{"formula": "Mo3WO8", "sg": "P-6m2, no. 187", "case": "under uniaxial strain of -1% in the [1-100] direction", "xc": "rev-vdW-DF2", "atomic volume [Å³/atom]": 11.4}
{"formula": "PbSnSi14", "sg": "P-42m, no. 111", "xc": "PET-OMat-S (machine-learned potential)", "GH [GPa]": 47.31, "E_Hill [GPa]": 117.5, "stiffness matrix element C11 [GPa]": 122.3, "stiffness matrix element C12 [GPa]": 52.30, "stiffness matrix element C13 [GPa]": 52.85, "stiffness matrix element C33 [GPa]": 123.0}
{"formula": "AlIn2As3", "sg": "P3m1, no. 156", "xc": "RPBE", "calculated bandgap energy [eV]": 0.37}
{"formula": "MnFe2CoNi12", "sg": "R-3m", "xc": "PET-OMat-S (machine-learned potential)", "remark": "without LO-TO splitting", "top zone-centre optical mode [1/cm]": 295}
{"formula": "fluorite-type NiSi2", "case": "under uniaxial strain of -2.4% in the [001] direction", "xc": "LDA", "lowest optical phonon frequency at Γ (imaginary shown as negative) [1/cm]": 311.7}
{"formula": "VZrN2", "sg": "P-6m2, no. 187", "xc": "PET-OMat-S (machine-learned potential)", "stiffness matrix element C44 [GPa]": 75.67, "isotropic Poisson ratio (VRH)": 0.302, "longitudinal sound speed in the polycrystalline material [km/s]": 7.660, "vt (polycrystal) [km/s]": 4.076, "Debye temperature from elastic constants [K]": 623.0}
{"formula": "6R-CaSi2", "xc": "r²SCAN", "length of lattice vector a [Å]": 3.867, "lattice parameter c [Å]": 30.39, "ρ [g/cc]": 2.436, "average nearest-neighbor distance [Å]": 2.607, "expt.": "a = 3.855, c = 30.6 Å (C12), density 2.399 g/cm³ (X-ray)"}
{"formula": "Cs2Se3", "sg": "Cmc21", "case": "on the lattice of Cs2Te3", "xc": "LDA", "calculated direct band gap [eV]": 0.786}
{"formula": "NbTa3Hf2C6", "sg": "Pm, no. 6", "case": "-3% biaxial strain in (001), no Poisson relaxation", "xc": "GGA-PBEsol", "DOS within ~0.4 eV of EF [states/eV per atom]": 0.275, "strain-induced change in total energy [meV atom⁻¹]": 50.39, "mean in-plane normal stress in the tension-positive convention [GPa]": -25.23}
{"formula": "VZn2AsO7", "sg": "C2/m, no. 12", "case": "C2/m ordering, 100% unlike pairs", "xc": "PET-OMat-S (machine-learned potential)", "atomic volume [Å³/atom]": 12.5}
{"formula": "hcp Tm", "sg": "P63/mmc", "case": "-3% uniaxial strain along [11-20]", "xc": "PET-OMat-S (machine-learned potential)", "atomic volume [Å³/atom]": 30.0, "expt.": "unstrained Tm (P63/mmc): volume 30.10 Å³/atom (diffraction)"}
{"formula": "WSeTe", "sg": "P-6m2, no. 187", "case": "+1.5% biaxial strain in (0001), no Poisson relaxation", "xc": "MACE-MPA-0+D3(BJ) (machine-learned potential)", "strain-induced change in total energy [meV atom⁻¹]": 5.752, "mean in-plane normal stress in the tension-positive convention [GPa]": 2.739}
{"formula": "ZrHf3S5Se3", "sg": "Pm, no. 6", "xc": "GLLB-SC", "directional harmonic mean hole mass ⟨1/mh*⟩⁻¹ [m0]": 0.353}
{"formula": "Nb4Ta2AsP5", "sg": "Imm2, no. 44", "xc": "r²SCAN", "length of lattice vector a [Å]": 3.345, "b [Å]": 3.354, "lattice parameter c [Å]": 34.55, "ρ [g/cc]": 8.253, "average nearest-neighbor distance [Å]": 2.541, "shortest Ta–X distance (X in the first shell) [Å]": 2.521}
{"formula": "In2Ga3AlN6", "sg": "P3m1", "xc": "GGA-PBEsol", "lowest optical phonon frequency at Γ (imaginary shown as negative) [1/cm]": 56.66}
{"formula": "VNb2TaO10", "sg": "Pm, no. 6", "xc": "r²SCAN", "calculated direct band gap [eV]": 2.037}
{"formula": "KNbO3", "sg": "Pm-3m", "xc": "SevenNet-0+D3(BJ) (machine-learned potential)", "lowest optical phonon frequency at Γ (imaginary shown as negative) [1/cm]": -185.7}
{"formula": "ScVNi2", "sg": "P4/mmm", "xc": "LDA", "calculated bandgap energy [eV]": 0.00}
{"formula": "Nb3Ta2N5", "sg": "P-6m2, no. 187", "case": "(0001) plane strained biaxially by -2.25%", "xc": "r²SCAN", "calculated bandgap energy [eV]": 0.00}
{"formula": "NaCrO2", "sg": "C2/m", "case": "-1.5% biaxial strain in the (001) plane", "xc": "GGA-PBEsol", "length of lattice vector a [Å]": 4.970, "b [Å]": 2.936, "lattice parameter c [Å]": 5.635, "ρ [g/cc]": 4.537, "average nearest-neighbor distance [Å]": 2.072, "shortest Cr–X distance (X in the first shell) [Å]": 1.991}
{"formula": "Mo3WNb2", "sg": "Cmm2, no. 35", "case": "-3% biaxial strain in (001), no Poisson relaxation", "xc": "LDA", "calculated bandgap energy [eV]": 0.00}
{"formula": "V2H", "sg": "I41/amd, no. 141", "xc": "GGA-PBEsol", "DOS within ~0.4 eV of EF [states/eV per atom]": 0.682}
{"formula": "PtZrS2Se2", "case": "sheet, +3.2% equibiaxial in-plane strain", "xc": "r²SCAN", "remark": "doubtful", "conduction band minimum below the vacuum level [eV]": 5.37}
{"formula": "FeSe", "sg": "P63/mmc, no. 194", "case": "under uniaxial strain of +1.5% in the [1-100] direction", "xc": "GGA-PBEsol", "length of lattice vector a [Å]": 3.764, "lattice parameter c [Å]": 4.894, "ρ [g/cc]": 7.542, "average nearest-neighbor distance [Å]": 2.461, "shortest Fe–X distance (X in the first shell) [Å]": 2.447, "longest Fe bond length in the first coordination shell [Å]": 2.499, "expt.": "unstrained FeSe (NiAs type, P63/mmc): a = 3.617, c = 5.88 Å; unstrained FeSe (hexagonal, P63/mmc): density 6.7 g/cm³ (298 K)"}
{"formula": "Li3CsS2", "sg": "P-3m1, no. 164", "xc": "r2SCAN+SOC", "calculated direct band gap [eV]": 3.288}
{"formula": "GeSiC2", "sg": "P3m1, no. 156", "xc": "GW (G₀W₀@PBE)", "calculated direct band gap [eV]": 3.988}
{"formula": "Ga6P4SbAs", "sg": "Pm, no. 6", "case": "(001) plane strained biaxially by -2.4%", "xc": "GFN1-xTB (tight binding)", "strain-induced change in total energy [meV atom⁻¹]": 12.47, "mean in-plane normal stress in the tension-positive convention [GPa]": -3.659}
{"formula": "cubic perovskite HfPbO3", "xc": "GGA-PBEsol", "atomic volume [Å³/atom]": 13.9, "expt.": "HfPbO3 (Pbam): volume 14.10 Å³/atom (100 K, diffraction)"}
{"formula": "HgPbSe2", "sg": "P4/mmm, no. 123", "case": "at 1.5 gigapascals", "xc": "LAK", "DOS within ~0.2 eV of EF [states/eV per atom]": 0.236, "mean magnitude of the group velocity on the Fermi surface [10⁵ m/s]": 5.898}
{"formula": "Ni9Mo2Ti", "sg": "R3m, no. 160", "case": "+1% [0001] uniaxial strain, lateral dimensions fixed", "xc": "GGA-PBEsol", "average nearest-neighbor distance [Å]": 2.488, "shortest Ni–X distance (X in the first shell) [Å]": 2.458, "longest Ni bond length in the first coordination shell [Å]": 2.657}
{"formula": "Na2PdC2", "sg": "P-3m1", "xc": "rSCAN", "directional harmonic mean hole mass ⟨1/mh*⟩⁻¹ [m0]": 0.774}
{"formula": "FePtMnNi", "sg": "Pmmm", "xc": "GGA-PBE", "ρ [g/cc]": 11.54, "average nearest-neighbor distance [Å]": 2.632, "length of lattice vector a [Å]": 3.661, "b [Å]": 3.782, "lattice parameter c [Å]": 3.788, "average distance from the Mn site to its 12 nearest neighbors [Å]": 2.647}